Computed values

In the lab, Si0.5Ge0.5 (alloy, amorphous) shows an optical gap of 1.43 eV (film, hydrogenated a-Si,Ge:H, about 50 at.% Ge, magnetron sputtered, Tauc plot). When a (110)-oriented zinc-blende Si0.5Ge0.5 surface (11.9 Å film with H-terminated surfaces) is calculated with PBE, the calculated Eg is 1.02 eV.
When an ultrathin sheet of ordered In0.5Ga0.5S in P63mc (layer number N = 1) is calculated with PBE+D3, the calculated Eg is 2.02 eV.
We ran PW91 on Mn6YSi4Ge2 in P6/mmm and found that its calculated Eg is 0.00 eV.
We ran PBE+D3(BJ) on a (10-10)-oriented Zn5MgO6 surface in P31m (9.9 Å thin film) and found that its calculated Eg is 1.53 eV.
We ran HSE06@PBE on WMoO6 in Pmn21 and found that its calculated Eg is 2.84 eV.
When ordered LiGaSi0.5Ge0.5 in P-4m2 is calculated with PBEsol, the calculated Eg is 0.00 eV.
Measurements on CrCl3 (2D monolayer of edge-sharing CrCl6 octahedra, R-3) find a band gap of 2.68 eV (monolayer, film, 4.3 K, scanning tunnelling spectroscopy). We ran HSE06 on an ultrathin sheet of rhombohedral CrCl3 in R-3 (number of layers: 2) and found that its calculated Eg is 3.99 eV.
We ran PBEsol0 on Ga3Sb2As in Cm and found that its calculated Eg is 1.21 eV.